First-principles data

aluminum hydride (AlH3) in #167, at 5 GPa / revPBE+D3(BJ) / hole mass (harmonic mean over directions) 0.882 m_e
GaBAs2 in #160 / PBE+D4 / energy of formation 0.05 eV/atom
cubic SrF2 in Fm-3m, -3.6% biaxial strain in the (001) plane / GGA-PBEsol / lowest optical phonon at the zone centre (negative if imaginary) 237.9 cm⁻¹ / mean lattice thermal conductivity at 300 K 13.32 W/(m K) / lattice thermal conductivity across the c axis at 300 K 13.34 W/(m K) / lattice thermal conductivity along the c axis at 300 K 13.27 W/(m K) / mean lattice thermal conductivity at 300 K with a single isotope of each element 13.35 W/(m K); vs measured: unstrained SrF2 (Fm-3m): thermal conductivity 9.9 W/(m K) (295 K), thermal conductivity 9.3 W/(m K) (300 K); unstrained SrF2 (cubic, Fm-3m): thermal conductivity 8.3 W/(m K) (single crystal, 300 K)
CaRh2P2 in #139 / DFT-LDA / volume 15.0 Å³/atom